First-principles data

Compound & Space group & Case & Functional & Remark & Result & measured \\
\hline
zinc-blende ZnS & - & (110) surface, 7.6 Å film & PBE+D3(BJ) & - & calculated band gap 2.48 eV & bulk ZnS (β, F-43m): band gap 3.6 eV (0 K) \\
RuNiAl2 & P4/mmm & (110) surface, 12.6 Å film & PBEsol & - & mean distance to the nearest neighbour 2.491 Å; distance between the film's outermost nuclei 10.53 Å; shortest distance between two atoms 2.412 Å & - \\
In₄GaAlN₆ & P3m1 & neutral vacancy on the In sublattice (site 3 of 4), 36-atom cell & PBE+D3(BJ) & doubtful: the moment doesn't fit the electron count, so bands are partly filled on this k-mesh & net spin moment of the cell 2.019 μB; largest spin moment on one atom 0.471 μB & - \\
Ge₂SbBiS₅ & P3m1 & freestanding sheet, 2 layers & rev-vdW-DF2 & - & calculated smallest direct gap 0.557 eV & - \\
SiSn & Pmma & (001) surface, 18.3 Å film, hydrogen-capped & r2SCAN & - & distance between the film's outermost nuclei other than H 16.32 Å; shortest distance between two atoms other than H 2.442 Å & - \\
WVS₃Se & P3m1 & - & rVV10 & - & density of states within about 0.4 eV of the Fermi level 0.270 states/eV per atom; spin polarisation near the Fermi level -16.64 %; largest spin moment on one atom 0.755 μB & - \\
In2SeS & P21/m & sheet, 1 layer & HSE06@PBE & - & electron affinity 3.45 eV & - \\
Na₃ClI₂ & P3̄m1 & (112̄0) surface, 8.8 Å film & rVV10 & - & electron affinity 2.73 eV & - \\
fluorite-type LuH₂ & Fm3̄m & - & PET-OMat-S (machine-learned potential) & - & volume 10.5 Å³ per atom & volume 10.62 Å³/atom (diffraction) \\
Bi₃SbTe₆ & - & Pb replacing Bi (site 1 of 3) in a sheet, 1 in 6 & PBE & - & work function 5.24 eV & - \\
WS₂ & P6₃/mmc & neutral H interstitial, 24-atom cell, S-rich & LDA & doubtful: it includes the strain energy of another functional's geometry & formation energy 1.44 eV & - \\
khatyrkite (Al₂Cu) & - & (101) surface, 5.6 Å film & PET-MAD-S 1.6 (machine-learned potential) & - & surface energy 1.23 J/m² & - \\